First-principles data

BeSnP2 (I-42d), neutral P vacancy, P-rich | r2SCAN | defect formation energy (no ionic relaxation) 2.99 eV | change in total magnetic moment 1 Bohr magnetons
monoclinic IrAsS₄ (C2/m) | r²SCAN+rVV10 | monolayer EA 5.28 eV | monolayer thickness between outermost atomic centers 2.68 Å | d_interlayer (bulk) 5.52 Å | nearest atom-pair distance across the interlayer gap 3.49 Å
monoclinic Sr₂TaN₃ (C2/c), N vacancy defect, 8f site at (0.17, 0.34, 0.37), most favorable growth conditions for the defect | r²SCAN with HSE06 band edges (remark: further charges may be stable) | defect formation energy at mid-gap 0.28 eV
monoclinic Ca₂HfZrO₆ (P2₁/c), Er incorporated on the Ca sublattice | r²SCAN with HSE06 band edges (remark: further charges may be stable) | PL FWHM (300 K, hole capture, initial charge 0) 0.65 eV
BaY2O4 (Pnma), Y vacancy, site 4c at 0.07 0.25 0.39 | r²SCAN with HSE06 band edges (remark: further charges may be stable) | trap level E_t − E_v (2−/3−) 1.83 eV | trap depth E_c − E_t (2−/3−) 3.01 eV
orthorhombic HoMnSi (Pnma), (101) face, terminated by HoSi over Ho | r2SCAN | surface energy γ 1.37 J/m2
monoclinic Ba₂TiO₄ (P2₁/c) | r2SCAN | mean atomic volume 17.8 Å3/atom [expt.: volume = 17.61 Å³/atom (diffraction)]
monoclinic Fe(BF₄)F (C2/c), (110) face, terminated by F over BF | r²SCAN+U | Δz of surface F (positive away from the slab center) -0.10 Å
Nd10S19 (P42/n), P on S's site, site 8g at 0.08 0.61 0.75, in the growth that favours it most | r²SCAN with HSE06 band edges (remark: further charges may be stable) | formation energy at the VBM for charge state +1 1.19 eV | formation energy at the VBM for charge state -1 2.00 eV
monoclinic Sr₃BiO₆ (P2₁/c), (001) face, terminated by a half layer of O over O and Sr | r2SCAN | E_vac − E_F 4.33 eV
Sc4PdAgZn2 (R-3m), (10-11) surface, ending in Sc over Zn, Sc and Pd | r2SCAN | E_vac − E_F 3.35 eV
cubic CaPt₄Au (F4̄3m), (111) face, terminated by 3 Pt over Au | r2SCAN | E_vac − E_F 5.53 eV